Calculated properties

At the GGA-PBEsol level, BBeMgN (No. 164) shows a lowest principal resistivity ρ_min at room temperature (phonon scattering only) of 31.97 μΩ cm, a maximum-to-minimum directional resistivity ratio of 7.25, a phonon contribution to the electrical resistivity at 77 K (Ziman formula) of 0.93 μΩ cm, a phonon-limited TCR at room temperature of 0.633 % per K, an electron mean free time in the Drude model at room temperature of 12.5 fs and a plasma frequency (PBEsol) of 2.95 eV. At the r²SCAN level, Li2Pd3 (No. 166) shows a V/N of 14.0 Å³ per atom. According to r2SCANh, Be3P2 (Ibam) has a computed band gap Eg of 1.75 eV. According to r²SCAN, O6PbPt3 (No. 65) has an E_f of -0.72 eV atom⁻¹. According to r²SCAN, Ca5O24Pb3Zr8 (No. 26) has an E_f of -3.25 eV atom⁻¹. At the r²SCAN level, Al3Cs3Si20 (No. 223) shows an E_f of -0.07 eV atom⁻¹. At the r2SCAN+rVV10 level, the (100) surface plane of GeMgRb2Te4 (No. 15) shows a γ_surf of 0.31 J m-2. According to r2SCAN+rVV10, the (10-2) surface of PbSiF6 (P-1) has a valence band maximum below the vacuum level of 9.39 eV. According to r2SCAN, of the electrons alone, at long wavelengths, NaSmCoTaO6 (Pmn21) has an optical anisotropy Δn of 0.154 and a n of 2.473. At the HSE06 level, calcium metatantalate (CaTa2O6) (No. 162) shows a V/N of 13.4 Å³ per atom. In the lab, CaTa2O6 (Pnma) shows a volume of 12.41 Å³/atom (diffraction). According to r2SCANh, Mg2Si2Sr (No. 139) has a V/N of 22.5 Å³ per atom. At the r2SCAN with independent particles and HSE06's gap, at long wavelengths level, F10Si3 (No. 6) (gap: HSE06, wavelength: 589, thickness: 500) shows an independent-particle refractive index in the long-wavelength limit of 1.33 and an independent-particle birefringence Δn in the long-wavelength limit of 0.116. According to r²SCAN, HgCdBe2Te4 (I-42m) has a r2SCAN high-frequency relative permittivity of 8.30. At the r²SCAN level, NaCl-type lanthanum monotelluride shows an avg. imaginary dielectric constant from band-to-band transitions (800–2500 nm) of 2.7, a mean absorption cross section per unit volume of a small sphere in water at wavelengths from 700 to 1350 nm of 22.7 μm² per μm³ and a mean absorption cross section per unit volume of a small sphere in water at wavelengths from 400 to 700 nm of 20.2 μm² per μm³. According to r²SCAN, Cu2NiZn (No. 123) has a bulk elastic modulus of 167 GPa. According to HSE06, Na3S6ScY2 (No. 12) has a computed band gap Eg of 3.08 eV.